Calculated properties

Within DFT (PBE), PdCs₂I₂F₄ [C2/m] (+0.5% uniaxial strain parallel to [010]) is found to have a unit-cell parameter b of 7.414 angstrom.
Cu₂SeBr₂ [Pmmm] was studied in rev-vdW-DF2, where its unit-cell parameter b equals 3.759 angstrom, its unit-cell parameter c equals 9.376 angstrom, its density equals 4.655 g/cm³ and its mean nearest-neighbor separation equals 2.370 angstrom.
Experimentally, Hg2K (Imma) has a = 5.16, b = 8.1, c = 8.77 Å (diffraction, on the paper's own axes) and a density of 7.95 g/cm³ (α, Hg2K type, orthorhombic). Within DFT (PBE), Hg₂K [Imma] is found to have a unit-cell parameter b of 8.166 angstrom and a density of 7.075 g/cm³.
Within DFT (PBE), ordered Sn₀.₅Si₀.₅O₂ [Fmmm] (6 GPa) is found to have a unit-cell parameter b of 13.08 angstrom, a unit-cell parameter c of 14.59 angstrom, a density of 2.649 g/cm³, a mean nearest-neighbor separation of 1.699 angstrom and a ⟨d⟩ from the Sn site to its 4 NNs of 1.882 angstrom.
Al₂GaAs₃ [Cmcm] (6 GPa) was studied in DFT (PBE) (remark: doubtful), where its unit-cell parameter b equals 22.66 angstrom.
ordered Sn₀.₅Ge₀.₅Se₀.₂₅Te₀.₇₅ [Pm] (+1% (001) biaxial strain) was studied in r2SCAN+rVV10, where its unit-cell parameter b equals 4.236 angstrom, its unit-cell parameter c equals 11.81 angstrom, its density equals 5.920 g/cm³, its mean nearest-neighbor separation equals 2.728 angstrom, its minimum first-shell distance around Se equals 2.511 angstrom and its maximum first-shell Se–neighbour separation r_max equals 2.802 angstrom.
Within DFT (PBE), Ru₂Sr₂N₃F₃ [Fmm2] (remark: doubtful) is found to have a unit-cell parameter b of 13.25 angstrom and a mean nearest-neighbor separation of 2.101 angstrom.
Within r2SCAN+D3(BJ), GeC [Imm2] (remark: doubtful) is found to have a unit-cell parameter b of 13.40 angstrom.
Within DFT (PBEsol), AuCuTe [Cmcm] (remark: doubtful) is found to have a unit-cell parameter b of 8.998 angstrom and a unit-cell parameter c of 6.606 angstrom.
Within r2SCAN meta-GGA, ordered GeS₀.₅Te₀.₅ [Cm] (-2% (001) biaxial strain) is found to have a unit-cell parameter b of 3.922 angstrom, a unit-cell parameter c of 13.53 angstrom, a density of 5.226 g/cm³, a mean nearest-neighbor separation of 2.591 angstrom, a minimum first-shell distance around Te of 2.774 angstrom and a maximum first-shell Te–neighbour separation r_max of 3.244 angstrom.
TiTa₅C₆ [Cmmm] (+1.5% uniaxial strain parallel to [100]) was studied in DFT (PBEsol) (remark: doubtful: the k-mesh, or the interpolation on it, may be too coarse), where its unit-cell parameter b equals 13.21 angstrom, its minimum first-shell distance around Ta equals 2.177 angstrom and its maximum first-shell Ta–neighbour separation r_max equals 2.244 angstrom.
InPS₂Te₂ [C2] (-3% (001) biaxial strain) was studied in PBE+D3(BJ) (remark: doubtful), where its unit-cell parameter b equals 9.238 angstrom.
Within r2SCAN meta-GGA, Na₃InSe₂ [Pmmm] (0.5 GPa) (remark: doubtful: the k-mesh, or the interpolation on it, may be too coarse) is found to have a unit-cell parameter b of 5.378 angstrom, a density of 3.096 g/cm³, a mean nearest-neighbor separation of 2.750 angstrom, a minimum first-shell distance around Se of 2.689 angstrom and a relative volume change of -2.967 %.
In experiments on LiCH3O3 (Pna21), a = 9.974, b = 6.41, c = 4.833 Å (single crystal, 110 K, high-resolution single-crystal X-ray diffraction, on the paper's own axes). LiCH3O3 [Pna21] was studied in r2SCAN+D3(BJ) (remark: doubtful), where its unit-cell parameter b equals 6.235 angstrom.
Within DFT (PBEsol), CuSn4 [Ccce] (-3% biaxial strain in the (010) plane) (remark: doubtful: the k-mesh, or the interpolation on it, may be too coarse) is found to have a unit-cell parameter b of 12.10 angstrom, a density of 7.954 g/cm³, a mean nearest-neighbor separation of 2.728 angstrom, a minimum first-shell distance around Cu of 2.728 angstrom, a maximum first-shell Cu–neighbour separation r_max of 2.735 angstrom and an out-of-plane strain normal to (010) of 2.378 %.
Ni₂Pd₄Ge₃ [Amm2] was studied in DFT (PBEsol) (remark: doubtful), where its unit-cell parameter b equals 11.88 angstrom.
A 2D sheet of GeS was studied in DFT (PBE) (remark: doubtful), where its unit-cell parameter b equals 4.521 angstrom.
Within DFT (PBE), SnCaO₂Se [Amm2] (10 GPa) (remark: doubtful) is found to have a unit-cell parameter b of 5.746 angstrom, a unit-cell parameter c of 5.667 angstrom, a mean nearest-neighbor separation of 2.299 angstrom and a ⟨d⟩ from the Sn site to its 4 NNs of 2.036 angstrom.
TeSe5 [C2] was studied in DFT (PBE) (remark: doubtful), where its unit-cell parameter b equals 4.376 angstrom.
NaI [Cmmm] was studied in PBE+D3(BJ) (remark: doubtful), where its unit-cell parameter b equals 6.737 angstrom.
Within DFT (PBE), CuCoY [Imma] is found to have a unit-cell parameter b of 5.113 angstrom, a unit-cell parameter c of 7.403 angstrom, a density of 7.261 g/cm³ and a mean nearest-neighbor separation of 2.702 angstrom.
Experimentally, HCl (Cmc21) has b = 5.082 Å (powder, 92.4 K, X-ray diffraction, on the paper's own axes) and a density of 1.507 g/cm³ (rhombic, 81 K). Within rev-vdW-DF2, orthorhombic HCl is found to have a unit-cell parameter b of 4.908 angstrom, a unit-cell parameter c of 5.121 angstrom, a density of 1.617 g/cm³ and a mean nearest-neighbor separation of 1.326 angstrom.
Ag2CuPb [Pmn21] was studied in r2SCAN meta-GGA (remark: doubtful), where its unit-cell parameter b equals 5.413 angstrom.
CuSbF₄ [Cmmm] (8 GPa) was studied in DFT (PBEsol) (remark: doubtful), where its unit-cell parameter b equals 6.471 angstrom and its minimum first-shell distance around Cu equals 1.956 angstrom.